Simulation summary

rubidium titanium selenide Rb4TiSe4 in P-43m by PET-OMAD-S (machine-learned potential) => lowest optical phonon frequency at Γ (imaginary shown as negative) 32.24 cm⁻¹
hafnium molybdenum sulfide HfMoS4 in P-4m2, on the lattice of HfZrS4 by PBE (remark: doubtful) => density of states within about 0.2 eV of the Fermi energy 0.147 states/eV per atom, DOS spin polarization near E_F 88.20 %
rutile germanium(IV) oxide in P42/mnm, +1.6% uniaxial strain along [100] by GW (G0W0@PBEsol) => theoretical electronic band gap 3.63 eV [experimental value: unstrained GeO2 (rutile, P42/mnm): band gap = 4.68 eV]
In4P2AsSb in P-4m2, at 8 GPa by HSE06 => theoretical smallest valence-to-conduction band gap at the same k-point 0.968 eV
zirconium hafnium carbide ZrHf5C6 in C2/m by MACE-MPA-0 (machine-learned potential) => formation enthalpy -1.00 eV/atom
KNaZn2F6 in Fm-3m by mBJ => theoretical electronic band gap 6.80 eV
cadmium lead telluride CdPbTe2 in P3m1 by PBE => direction-averaged hole mass m_h (harmonic mean) 0.522 m_0
wurtzite Si0.5Ge0.5 in P63mc by HSE06 => theoretical electronic band gap 1.07 eV [experimental value: Si0.5Ge0.5 (alloy, amorphous): optical gap = 1.43 eV (film, hydrogenated a-Si,Ge:H, about 50 at.% Ge, magnetron sputtered, Tauc plot)]
chromium manganese selenide CrMnSe2 in P4/mmm by SevenNet-l3i5 (machine-learned potential) (remark: without LO-TO splitting) => highest phonon wavenumber at q = 0 (without LO–TO splitting) 175 cm⁻¹
Hg3Zn3STe5 in P3m1 by revPBE => formation enthalpy -0.33 eV/atom
Hf4Sn2SiGeO16 in P-4m2 by PBEsol => average volume per atom 12.1 Å3/atom
lithium gold fluoride Li3AuF4 in I4/mmm by PBE => volumetric mass density 5.185 g/cm³, avg. NN distance r_NN 2.127 Å, cell length a 4.537 Å, c-axis length 9.139 Å, average F-site bond length (first coordination sphere) 2.249 Å
WReSSe3, isolated sheet by PBEsol (remark: doubtful) => work function Φ 4.15 eV
ordered Sn0.375Si0.625 in Cmm2, +2% uniaxial strain along [100], other dimensions held by PBEsol => strain energy per atom 3.475 meV per atom, uniaxial stress σ (positive in tension) 2.353 GPa
Al6Sb5Bi in P-4m2 by r2SCAN => average volume per atom 29.9 Å3/atom
cerium copper sulfide Ce2CuS4 in I4/mmm by SevenNet-0 (machine-learned potential) => K_0 85 GPa
NbRu2Al intermetallic in Fm-3m by PET-MAD-S 1.6 (machine-learned potential) => formation enthalpy -0.76 eV/atom
Ge3N2P2 in P21/m by PET-OMat-S (machine-learned potential) (remark: without LO-TO splitting) => highest phonon wavenumber at q = 0 (without LO–TO splitting) 808 cm⁻¹
HfSiO4 (hafnium(IV) silicate) in F-43m, -2.4% uniaxial strain along [111] by r2SCAN+SOC => theoretical smallest valence-to-conduction band gap at the same k-point 5.317 eV
CrPCl, isolated sheet by WC => net magnetic moment μ 0.67 Bohr magnetons per atom
ZrSiO4 (zirconium(IV) silicate) in F-43m by PBE => theoretical electronic band gap 4.89 eV [experimental value: ZrSiO4 (amorphous): band gap = 6.0 eV]
In3Al5N8 in Cm by PBEsol => theoretical electronic band gap 1.40 eV
ordered Ta0.5Nb0.5Ru3 in P4/mmm, +1.5% uniaxial strain along [100] by r2SCAN => average volume per atom 14.6 Å3/atom
B1 strontium monotelluride, +1.2% uniaxial strain along [001] by rSCAN => theoretical electronic band gap 2.16 eV [experimental value: unstrained SrTe (Fm-3m): smallest direct gap = 3.6 eV (optical spectroscopy)]